Ca₂BiO₂(PO₄) (Cmc2₁) by DD-r²SCANH with spin-orbit coupling => computed band gap 5.63 eV
PtGaO4 (I41md) by HSE06 hybrid DFT => computed band gap 0.21 eV
zirconium chromium phosphide ZrCr₅P₃ (P2₁/m) by r2SCAN meta-GGA => computed band gap 0.00 eV
RaCu₂GeS₄ (P3₁21) by HSE06 hybrid DFT => computed band gap 2.38 eV
PtCd₂In intermetallic (P4₂/mnm) by r²SCAN+rVV10 => computed band gap 0.00 eV
CdSb2S4 (C2/m) by HSE06 hybrid DFT => computed band gap 1.85 eV
FeTe8S7O32 (P1) by HSE06 hybrid DFT => computed band gap 0.86 eV
lithium indium aluminum telluride Li₂InAlTe₄ (I-4), start: r²SCAN by GW (G0W0@r²SCAN) => computed band gap 3.06 eV
YSb₃Se₆ (P2₁/m) by evGW0 => computed band gap 1.20 eV
calcium magnesium selenide Ca₃MgSe₄ (P4/mmm) by G0W0 with spin-orbit coupling => computed band gap 3.83 eV
HgCd4S5 (Cmc21) by HSE06 hybrid DFT => computed band gap 1.79 eV
plutonium ruthenium silicide PuRu₂Si₂ (I4/mmm) by r2SCAN meta-GGA => computed band gap 0.00 eV
tetragonal LaVO4 (I41/amd) by an optimally tuned hybrid with spin-orbit coupling => computed band gap 5.25 eV; vs measured: LaVO4 (P21/c): optical gap 3.4 eV (roughly, from a Tauc plot that assumes an indirect gap, at room temperature, by diffuse reflectance, on a polycrystal)
Ta2CN (P4/mmm) by r2SCAN meta-GGA => computed band gap 0.00 eV
Ba₃Fe₃NbSi₂O₁₄ (P321) by r²SCAN+U => computed band gap 2.92 eV
yttrium zinc phosphide YZn₃P₃ (P6₃/mmc) by r2SCAN meta-GGA => computed band gap 0.44 eV
DyVO4 (I41/amd) by HSE06 hybrid DFT (remark: 4f levels left out) => computed band gap 4.48 eV; vs measured: band gap 3.72 eV (powder, diffuse reflectance)
Cu2HgIn2S5 (Cm) by r²SCANh => computed band gap 0.62 eV
Zn3Al2S6 (R3) by HSE06 hybrid DFT => computed band gap 3.77 eV
hafnium indium boride Hf₃InB₂ (P6₃/mmc) by r2SCAN meta-GGA => computed band gap 0.00 eV
GeS₂-II by DD-r²SCANH with spin-orbit coupling => computed band gap 4.02 eV; vs measured: GeS2 (phase not stated): band gap 3.4 eV
calcium aluminum rhodium oxide Ca₃Al₈RhO₁₆ (Cm) by PBE0 => computed band gap 4.25 eV
calcium molybdenum oxide Ca₃MoO₆ (R-3) by HSE06 hybrid DFT => computed band gap 4.11 eV
cubic double perovskite Sr₂AlTaO₆ by HSE06 hybrid DFT => computed band gap 5.23 eV
SrI2 (Pbca) by DD-RSH-CAM with spin-orbit coupling => computed band gap 5.73 eV
hexagonal GaS by DD-r²SCANH with spin-orbit coupling => computed band gap 2.83 eV; vs measured: band gap 2.5 eV
Hf24Ge7O60(CO4) (P-42m) by HSE06 hybrid DFT => computed band gap 6.09 eV
magnesium zinc sulfide Mg₂ZnS₃ (Cmc2₁) by DD-RSH-CAM with spin-orbit coupling => computed band gap 5.16 eV
alpha-Al₂O₃ by an optimally tuned hybrid => computed band gap 9.84 eV; vs measured: band gap 8.8 eV (α (sapphire))
BaSi₂O₅ (Cmce) by r2SCAN meta-GGA => computed band gap 4.87 eV
Cd₂TeO₅ (C2/c) by DD-RSH-CAM with spin-orbit coupling => computed band gap 3.46 eV
Tl2Ge2Se5 (C2/c) by DD-RSH-CAM with spin-orbit coupling => computed band gap 2.29 eV; vs measured: Tl2Ge2Se5 (monoclinic): band gap 2.0 eV